Formula  Symmetry  System  Theory  Volume [Å³/atom]  observed
AgRh3  Cmmm, orthorhombic  -  PET-OMAD-S (machine-learned potential)  14.1  -
SnAlLiS4  I-4, tetragonal  -  DFT-PBEsol  22.7  -
GeO2  Ima2, orthorhombic  uniaxial strain ∥ [100]: -1%  PET-OMat-S (machine-learned potential)  20.0  unstrained GeO2 (P42/mnm): volume = 9.22 Å³/atom (diffraction)
NbGaN2  P3m1  -  DFT-r2SCAN  12.5  -
As2Se3  P-3m1, trigonal  -  HSE06+D3  23.2  As2Se3 (P21/c): volume = 25.93 Å³/atom (diffraction)
PbS2  Fd-3m, cubic  -  PET-OMat-S (machine-learned potential)  27.0  -
ScTiNi4Al2  P4/mmm  -  MACE-MPA-0 (machine-learned potential)  13.3  -
RuB2  Pmmn, orthorhombic  -  CHGNet 0.3.0 (machine-learned potential)  9.1  volume = 8.97 Å³/atom (diffraction)
Y2C electride  R-3m, rhombohedral  -  SOGGA  22.2  volume = 22.71 Å³/atom (diffraction)
RbNaI2O6  Pm  -  r2SCAN+rVV10  17.5  -
AlIn4Sb3As2  Imm2, orthorhombic  -  HSEsol  30.2  -
BiLi4K2Sb  Pmm2, orthorhombic  uniaxial strain ∥ [001]: -0.75%  DFT-PBEsol  27.5  -